In experiments on PbS0.5Se0.5 (alloy, Fm-3m), the band gap is 0.33 eV (300 K). We ran vdW-DF-cx on ordered PbS0.5Se0.5 [#6] and found that its theoretical largest energy gap near the Fermi level is 0.235 eV and its theoretical electronic gap between occupied and empty levels is 0.235 eV.

We ran HSE on the point defect Mg_Ca in CaB2H8 [#84] (1 in 4) and found that its theoretical largest energy gap near the Fermi level is 6.355 eV and its theoretical electronic gap between occupied and empty levels is 6.355 eV.

When the point defect V_As× (site 3 of 4) in Al3In4As4Sb3 [#44] (28-atom cell) is calculated with HSE (remark: doubtful: a missing or small moment may come from starting with too little spin, or none), the theoretical largest energy gap near the Fermi level is 0.206 eV, the theoretical electronic gap between occupied and empty levels is 0.000 eV, the net spin magnetic moment per cell is 0.000 Bohr magnetons and the highest spin moment of any atom is 0.000 Bohr magnetons.

When the point defect Au_Pb in lead titanium oxide PbTi3O7 [#11] (1 in 4) is calculated with r2SCAN+rVV10, the theoretical largest energy gap near the Fermi level is 0.750 eV and the theoretical electronic gap between occupied and empty levels is 0.466 eV.

We ran HSE on Y2In3Al3N8 [P-4] and found that its theoretical largest energy gap near the Fermi level is 2.243 eV and its theoretical electronic gap between occupied and empty levels is 2.243 eV.

When the point defect Ba_Rb in cesium rubidium copper arsenide Cs3RbCu2As2 [#6] (1 in 4) is calculated with r2SCAN0 (remark: doubtful: the k-mesh, or the interpolation on it, may be too coarse), the theoretical largest energy gap near the Fermi level is 1.229 eV, the net spin magnetic moment per cell is 1 Bohr magnetons and the highest spin moment of any atom is 0.029 Bohr magnetons.

When KHBr2 [I4/mcm] is calculated with HSE, the theoretical largest energy gap near the Fermi level is 5.534 eV and the theoretical electronic gap between occupied and empty levels is 5.534 eV.

Experiment gives undoped HgS (P3221) a band gap of 2.0 eV. When the point defect S_Hg× in mercuric sulfide [#136] (32-atom cell) is calculated with r2SCAN+D4, the theoretical largest energy gap near the Fermi level is 0.206 eV and the theoretical electronic gap between occupied and empty levels is 0.000 eV.

When Sn substituting for In (site 1 of 2) in In4GaAlAs6 [C222] (1 in 8) is calculated with HSE, the theoretical largest energy gap near the Fermi level is 0.485 eV and the theoretical electronic gap between occupied and empty levels is 0.000 eV.

We ran HSE on the point defect Cs_K in potassium gold bromide KAuBr6 [#2] (1 in 4) (remark: doubtful: it relaxed to a cell whose proportions differ from the given one's by over 8%) and found that its theoretical largest energy gap near the Fermi level is 2.478 eV and its theoretical electronic gap between occupied and empty levels is 2.478 eV.

Measurements on undoped Bi4Si3O12 (I-43d) find an optical gap of 4.35 eV (single crystal, transmission cut-off wavelength). We ran mTASK on the point defect Pd_Si in eulytite (bismuth orthosilicate) (1 in 6) and found that its theoretical largest energy gap near the Fermi level is 2.346 eV and its theoretical electronic gap between occupied and empty levels is 0.729 eV.

When Sb substituting for S (site 2 of 3) in Ga8Te5S3 [P3m1] (1 in 9) is calculated with PBE0, the theoretical largest energy gap near the Fermi level is 0.769 eV, the theoretical electronic gap between occupied and empty levels is 0.476 eV and the highest spin moment of any atom is 0.234 Bohr magnetons.

We ran GGA-PBEsol on a neutral P vacancy in TaPO5 [P4/nmm] (28-atom cell) and found that its theoretical largest energy gap near the Fermi level is 2.240 eV and its theoretical electronic gap between occupied and empty levels is 0.000 eV.

We ran r²SCAN on the point defect K_Sr in strontium tungstate [#15] (1 in 4) and found that its theoretical largest energy gap near the Fermi level is 4.921 eV and its theoretical electronic gap between occupied and empty levels is 0.000 eV.

When the point defect V_Zr× in intermetallic LiZrRhPb [#216] (32-atom cell) is calculated with GGA-PBEsol, the theoretical largest energy gap near the Fermi level is 0.833 eV and the theoretical electronic gap between occupied and empty levels is 0.000 eV.

When the point defect Ca_Sr (8-fold site) in strontium tin oxide Sr3Sn2O7 [#63] (1 in 6) is calculated with r²SCAN, the theoretical largest energy gap near the Fermi level is 3.128 eV and the theoretical electronic gap between occupied and empty levels is 3.128 eV.

When the point defect Rb_Ba (10-fold site) in Ba4B2N4O [#64] (1 in 16) is calculated with r2SCAN+SOC, the theoretical largest energy gap near the Fermi level is 3.353 eV and the theoretical electronic gap between occupied and empty levels is 0.000 eV.

When a neutral H interstitial in Zn3SSe2 [P3m1] (36-atom cell) is calculated with BLYP (remark: doubtful: the moment doesn't fit the electron count, so bands are partly filled on this k-mesh), the theoretical largest energy gap near the Fermi level is 1.144 eV and the theoretical electronic gap between occupied and empty levels is 0.000 eV.

We ran DD-RSH-CAM on In2Ga2SSe3 [Pm] and found that its theoretical largest energy gap near the Fermi level is 1.784 eV and its theoretical electronic gap between occupied and empty levels is 1.784 eV.

When the point defect V_Ti× (site 3 of 5) in barium pentatitanate [#14] (68-atom cell) is calculated with MS1, the theoretical largest energy gap near the Fermi level is 1.714 eV and the theoretical electronic gap between occupied and empty levels is 0.877 eV.

We ran DD-RSH-CAM on the point defect S_Se× (site 1 of 5) in Ga4In4S3Se5 [#156] (48-atom cell) and found that its theoretical largest energy gap near the Fermi level is 1.765 eV and its theoretical electronic gap between occupied and empty levels is 1.765 eV.

When the cesium sodium lead fluoride CsNaPbF6 [#149] is calculated with AM05, the theoretical largest energy gap near the Fermi level is 4.080 eV and the theoretical electronic gap between occupied and empty levels is 4.080 eV.

When the point defect Hf_Sc (site 2 of 3) in scandium aluminum nitride Sc6AlN7 [#71] (16.7% Hf) is calculated with HSE, the theoretical largest energy gap near the Fermi level is 0.817 eV and the theoretical electronic gap between occupied and empty levels is 0.000 eV.

When a neutral Ga vacancy (next to 2 As and 2 P) in Ga2Al2PAs3 [Pmm2] (32-atom cell) is calculated with HSEsol, the theoretical largest energy gap near the Fermi level is 1.105 eV, the theoretical electronic gap between occupied and empty levels is 0.000 eV and the highest spin moment of any atom is 0.229 Bohr magnetons.